Calculated properties

wurtzite AlN (P63mc), on the lattice of GaN / DFT (LDA) / theoretical direct band gap: 3.272 eV [experimental value: unstrained AlN (P63mc): band gap = 6.1 eV (direct)]
2H-ScCuO₂ (P6₃/mmc), +1.6% (0001) biaxial strain / GW (G0W0 from PBE) / theoretical direct band gap: 3.561 eV [experimental value: unstrained ScCuO2 (3-layer polytype, R-3m): optical gap = 3.88 eV (powder, UV-vis absorption spectra)]